First-principles data

(100) LaIrSi3 surface (I4mm), 6.4 Å film / DFT-PBE / WF: 4.12 eV
Cd2MgHgS2Te2 (Cm) / DFT (r2SCAN) / E_form: -0.68 eV per atom
Mo2Pt3Au3 (P4mm), gold-site zinc (next to 4 Au, 4 Mo and 4 Pt), 16.7% Zn / DFT (LDA) / density of states within about 0.4 eV of the Fermi energy: 1.462 states/eV per atom
(100) Ta2Si surface (I4/mcm), 9.2 Å film / DFT (r2SCAN) / density of states within about 0.2 eV of the Fermi energy: 0.784 states/eV per atom
ordered Sn0.25Ge0.75F2 (C2) / r2SCAN+rVV10 / electron effective mass: 0.91 m_e
(100) MnP-type WP surface (Pnma), 8.6 Å film / DFT-PBE / surface formation energy: 2.21 J/m2
L12 La3In (Pm-3m), (111) surface, 14.7 Å film / DFT-PBE / theoretical energy gap: 0.00 eV [measured: bulk La3In (Pm-3m): band gap = 0 eV (a metal, no gap)]
SrInAs (P3m1) / SevenNet-l3i5 (machine-learned potential) / bulk modulus K: 30 GPa